First-principles data

GFN1-xTB (tight binding) predicts that SiGe (space group I-4m2) has a calculated widest gap near the Fermi level of 0.308 eV and a calculated gap between filled and empty levels of 0.308 eV. When Si0.5Ge0.5 (alloy, amorphous) is measured, the optical gap is 1.45 eV (film, hydrogenated a-Si,Ge:H, about 50 at.% Ge, glow discharge, Tauc plot).

DFT-PBE predicts that wurtzite MgO (space group P63mc) (under +2.25% of biaxial strain in the (0001) plane) has a calculated widest gap near the Fermi level of 3.170 eV and a calculated gap between filled and empty levels of 3.170 eV. In the lab, unstrained MgO (Fm-3m) shows a band gap of 7.8 eV (direct).

DFT-r2SCAN gives Bi substituting for Hg in MnHg2S3 (space group I-4m2) (1 in 8) a calculated widest gap near the Fermi level of 0.781 eV and a calculated gap between filled and empty levels of 0.000 eV.

DFT-HSE06 gives Mg<sub>2</sub>SnSiN<sub>4</sub> (space group I-4) a calculated widest gap near the Fermi level of 3.429 eV and a calculated gap between filled and empty levels of 3.429 eV.

PBE0 predicts that Sn<sub>4</sub>GeSi<sub>3</sub> (space group Pmm2) has a calculated widest gap near the Fermi level of 0.646 eV and a calculated gap between filled and empty levels of 0.646 eV.

GFN1-xTB (tight binding) gives the point defect S<sub>N</sub> (site 2 of 4) in alpha-trisilicon tetranitride (space group P31c) (1 in 16) a calculated widest gap near the Fermi level of 3.646 eV and a calculated gap between filled and empty levels of 0.000 eV. As measured, undoped Si3N4 (P31c) has an optical gap of 5.6 eV (powder, diffuse reflectance edge).

AM05 predicts that zincite (zinc monoxide) has a calculated widest gap near the Fermi level of 0.807 eV and a calculated gap between filled and empty levels of 0.807 eV. In the lab, ZnO (P63mc) shows a band gap of 3.2 eV (wurtzite).

DFT-r2SCAN gives Na3CaYSe4 (space group P-43m) a calculated widest gap near the Fermi level of 3.080 eV and a calculated gap between filled and empty levels of 3.080 eV.

LAK predicts that Mg2Zn3S5 (space group Cm) has a calculated widest gap near the Fermi level of 3.393 eV and a calculated gap between filled and empty levels of 3.393 eV.

DFT (LDA) predicts that Sn<sub>2</sub>GeSiO<sub>8</sub> (space group C2/m) has a calculated widest gap near the Fermi level of 1.689 eV and a calculated gap between filled and empty levels of 1.689 eV.

DFT-r2SCAN predicts that the point defect Te<sub>Sb</sub> in GaAlSbAs (space group R3m) (1 in 7) has a calculated widest gap near the Fermi level of 0.864 eV and a calculated gap between filled and empty levels of 0.000 eV.

DFT-PBEsol gives the point defect Ba<sub>K</sub> in potassium tantalum niobium oxide (K<sub>2</sub>TaNbO<sub>6</sub>) (space group Fm-3m) (1 in 8) a calculated widest gap near the Fermi level of 1.901 eV and a calculated gap between filled and empty levels of 0.000 eV. Experiment gives undoped KTa0.5Nb0.5O3 (alloy) a band gap of 3.6 eV.

HSEsol predicts that cubic tungstia has a calculated widest gap near the Fermi level of 1.605 eV and a calculated gap between filled and empty levels of 1.605 eV. As measured, WO3 (P21/c) has a band gap of 2.6 eV.

DFT-r2SCAN predicts that Cl substituting for Te in HgTe (space group P3221) (under +2.25% of biaxial strain in the (0001) plane, 1 in 12) has a calculated widest gap near the Fermi level of 0.562 eV and a calculated gap between filled and empty levels of 0.000 eV. Experiment gives undoped HgTe (phase not stated) a band gap of 0.0 eV (zero-gap material).

DFT-PBEsol predicts that Pb substituting for Ga in GaAl3O6 (space group R-3) (1 in 4) has a calculated widest gap near the Fermi level of 2.083 eV and a calculated gap between filled and empty levels of 0.000 eV. In the lab, GaAl3O6 (alloy, R-3c) shows a band gap of 7.88 eV (film, XPS energy-loss onset).

DFT-r2SCAN gives the point defect H<sub>i</sub> (q = 0) in c-elemental silicon (32-atom cell) a calculated widest gap near the Fermi level of 0.517 eV and a calculated gap between filled and empty levels of 0.000 eV. As measured, undoped Si (cubic, Fd-3m) has a band gap of 1.12 eV (298 K).